Calculated properties

Measurements on NaAlSi (P4/nmm) find a volume of 21.03 Å³/atom (diffraction). Calculations on NaAlSi (space group P4/nmm) with WC yield an atomic volume of 20.7 Å³ per atom.
Calculations on MgZn2O3 (space group Cm) (+3.6% biaxial strain in the (100) plane) with MACE-MPA-0 (machine-learned potential) yield an atomic volume of 12.7 Å³ per atom.
With PET-MAD-S 1.6 (machine-learned potential), we obtain for InGaAsSb (space group P3m1) a bulk modulus B_0 of 52 GPa.
With PBE, we obtain for TaMo5 (space group Cmmm) (remark: doubtful: the average over energy may be far from the value at the Fermi level itself, and can even change the other way) a near-Fermi-level density of states (DOS, window half-width ≈ 0.2 eV) of 0.537 states/eV per atom.
Calculations on PbSnTi2O6 (space group P4/mmm) with PBEsol yield a bulk modulus B_0 of 191 GPa.
Calculations on CuGaSe2 (space group P63/mmc) (+3% biaxial strain in the (0001) plane) with PBEsol yield an ε_zz (z normal to the (0001) plane) of -1.042 %.
With PBE, we obtain for NaLuVO4 (space group I4mm) a magnetic moment per atom of 0.12 Bohr magnetons per atom.
With MACE-MPA-0 (machine-learned potential), we obtain for Fe2PtPd (space group P4/mmm) (-3% biaxial strain in the (100) plane) an E_strain of 18.76 meV atom⁻¹ and a mean in-plane normal stress in the tension-positive convention of -7.623 GPa.
Calculations on ordered Mg0.5Cd0.5SnO3 (space group R3) with PBEsol+D3 yield a direction-averaged hole mass m_h (harmonic mean) of 2.153 m0.
Calculations on CaZrMn4Si4 (space group C2/m) with r2SCAN (remark: doubtful: it includes the strain energy of another functional's geometry) yield an E_form of -0.48 eV per atom.
With PBEsol, we obtain for an isolated sheet of stannous oxide (SnO) (-1.5% uniaxial strain along a shortest lattice vector) an electron affinity χ of 2.55 eV.
Calculations on HfTi2NiSi4 (space group Pm) (-0.75% biaxial strain in the (100) plane) with r2SCAN yield a computed E_g of 0.00 eV.